Simulation summary

## Au₃In₀.₂₅Sc₀.₇₅ [Pmmn], chemically disordered alloy
r2SCAN results
average volume per atom: 18.1 A^3/atom

## NbCoAs (niobium cobalt arsenide) [Pnma]
r2SCAN results
average volume per atom: 13.9 A^3/atom

## CoS2 [Pa-3]
r2SCAN results
average volume per atom: 14.1 A^3/atom
observed: volume = 14.16 Å³/atom (295 K, diffraction)

## PbₓCd₁₋ₓS (x = 0.756) [Fm3̄m], chemically disordered alloy
r2SCAN+rVV10 results
average volume per atom: 24.7 A^3/atom

## rhombohedral silver bismuth diselenide
r2SCAN results
average volume per atom: 24.9 A^3/atom
observed: volume = 24.77 Å³/atom (diffraction)

## Ta₁₋ₓMoₓ (x = 0.5) [Im3̄m], chemically disordered alloy
r2SCAN results
average volume per atom: 16.7 A^3/atom

## Ta2V0.5Ni0.5O6 [P42/mnm], random alloy
r2SCAN+U results
average volume per atom: 11.5 A^3/atom

## Bi3SbGeTe7 [P-3m1], random alloy
r2SCAN+rVV10 results
average volume per atom: 33.1 A^3/atom

## molybdenum sulfoselenide (MoSeS) [P6̄m2]
r2SCAN+rVV10 results
average volume per atom: 19.3 A^3/atom

## GdₓY₁₋ₓTaO₄ (x = 0.875) [C2/c], chemically disordered alloy
r2SCAN results
average volume per atom: 12.6 A^3/atom

## (YₓDy₁₋ₓ)₂O₃ (x = 0.25) [Ia3̄], chemically disordered alloy
r2SCAN results
average volume per atom: 14.9 A^3/atom

## (FeₓCr₁₋ₓ)₂O₃ (x = 0.75) [R3̄c], chemically disordered alloy
r2SCAN+U results
average volume per atom: 10.0 A^3/atom